Simulation summary

* cubic intermetallic YPt$_5$ in F-43m, no. 216: MACE-MPA-0 (machine-learned potential) formation energy -0.6 eV per atom
* Ba2CoPdN in P4/mmm: DFT (LDA) density of states within about 0.4 eV of the Fermi level 0.511 states/eV per atom
* cubic intermetallic LiHfPtGa in F-43m, no. 216: TASK mean electron effective mass 1.49 electron masses
* Ta4ZrNbC2N4 in Cm: MACE-MPA-0 (machine-learned potential) transverse speed of sound in a polycrystal 2.826 km/s, elastic Debye temperature 412.8 K
* rhombohedral Al$_3$B$_2$P$_3$As$_2$ in R3m, no. 160, (0001) biaxial strain, ε = -1.5%: HSEsol calculated smallest direct gap 1.415 eV, energy relative to the unstrained cell 5.424 meV/atom, mean in-plane stress, positive in tension -3.401 GPa
* tetragonal Li$_3$Hg$_2$In$_3$Te$_8$ (lithium mercury indium telluride) in P-4, no. 81: AM05 hole mass (harmonic mean over directions) 0.296 m_e
* rhombohedral intermetallic Ti$_2$W$_3$ in R-3m, no. 166: DFT-PBEsol lowest optical phonon at the zone centre (negative if imaginary) 148.1 cm⁻¹
* tetragonal MnGaGe (manganese gallium germanide) in P4/nmm, no. 129: PET-OMat-S (machine-learned potential) volume 15 Å³ per atom
* Cs2AgRhCl6 in Fm-3m: DFT-r2SCAN (remark: doubtful) mean electronic relative permittivity 4.759, long-wavelength refractive index (mean over directions) 2.182
* monoclinic intermetallic Ti$_5$Al$_2$ in C2/m, no. 12: EAM (force field) (remark: doubtful: it relaxed to a cell whose proportions differ from the given one's by over 8%) bulk modulus 115 GPa
* trigonal Li$_2$TiN$_2$ (lithium titanium nitride) in P-3m1, no. 164, under uniaxial strain of +2.4% in the [1-100] direction, other dimensions fixed: DD-RSH-CAM calculated smallest direct gap 2.858 eV
* rhombohedral MgSc$_2$SiO$_6$ in R3, no. 146: r2SCAN+D3(BJ)-ATM mean electron effective mass 2.51 electron masses
* Hg4S3Te in P3m1: DFT-PBEsol formation energy -0.2 eV per atom
* tetragonal MgCaGe$_2$P$_4$ in I-4, no. 82: DFT-r2SCAN formation energy -0.5 eV per atom
* orthorhombic BaNi$_2$Si (barium nickel silicide) in Pmmn, no. 59: HSE12 calculated band gap 0.0 eV
* cubic ReSSe in F-43m, no. 216: HISS volume 18 Å³ per atom
* orthorhombic BaZnO$_2$ (barium zinc oxide) in Cmcm, no. 63, (001) biaxial strain, ε = -0.5%: DFT-HSE06 calculated smallest direct gap 3.919 eV, energy relative to the unstrained cell 0.251 meV/atom, mean in-plane stress, positive in tension -1.161 GPa
* rhombohedral intermetallic Zr$_2$VFe$_3$ in R-3m, no. 166: DFT-PBEsol bulk modulus 178 GPa
* Mg4SeTe3 in R3m, -2.4% biaxial strain in the (0001) plane: DFT-r2SCAN volume 31 Å³ per atom
* Cd5PbS4Se2 in P3m1: PET-OMAD-S+D3(BJ) (machine-learned potential) (remark: without LO-TO splitting) highest zone-center phonon frequency 307 cm⁻¹
* 1T-palladium diselenide in P-3m1, no. 164, uniaxial strain ∥ [0001]: +1%: OFR2 volume 20 Å³ per atom [expt.: unstrained PdSe2 (Pbca): volume = 21.20 Å³/atom (diffraction)]
* tetragonal intermetallic CoNi$_2$Ga$_3$ in P4/mmm, no. 123: DFT-PBEsol volume 12 Å³ per atom
* monoclinic KHS (potassium sulfhydrate) in P2$_1$/m, no. 11: PET-MAD-S 1.6+D3(BJ) (machine-learned potential) volume 22 Å³ per atom
* wurtzite CdS in P63mc, +0.5% uniaxial strain along [1-100]: EV93 calculated band gap 1.9 eV [expt.: unstrained CdS (greenockite, P63mc): band gap = 2.4 eV]
* LaMn2AlGaB in P4mm: PBEsol+SOC density of states within about 0.2 eV of the Fermi level 0.614 states/eV per atom, largest spin moment on one atom 1.376 μB, largest orbital moment on one atom, in size 0.032 μB
* orthorhombic FeC$_2$ (iron dicarbide) in Immm, no. 71: DFT-PBEsol density 5.941 g/cm³, mean distance to the nearest neighbour 1.564 Å, lattice constant a 2.539 Å, lattice constant b 4.079 Å, lattice constant c 4.311 Å, mean distance from the C site to its first shell of neighbours 1.376 Å
* Ga4S4TeSe in Imm2: DFT-PBEsol transverse speed of sound in a polycrystal 2.197 km/s, elastic Debye temperature 248.2 K
* orthorhombic Co$_4$RuWSi$_4$ (cobalt ruthenium tungsten silicide) in Cmmm, no. 65: r2SCAN+rVV10 (remark: doubtful: the cell and its end members may not have kept one structure) energy of mixing from Co2WSi2 and Co2RuSi2 in the I4/mmm structure 15.31 meV/atom
* Pd7Sb in Fm-3m: HSEsol bulk modulus 195 GPa
* orthorhombic Ga$_3$AlNAs$_3$ in Pmm2, no. 25: DFT-HSE06 calculated smallest direct gap 0.803 eV
* β-SrHN: DFT-r2SCAN lattice constant a 7.534 Å, lattice constant b 3.946 Å, lattice constant c 5.596 Å, density 4.098 g/cm³, mean distance to the nearest neighbour 1.529 Å
* trigonal ZrMoS$_3$Te in P3m1, no. 156: DFT (LDA) (remark: doubtful: it includes the strain energy of another functional's geometry) formation energy -1.0 eV per atom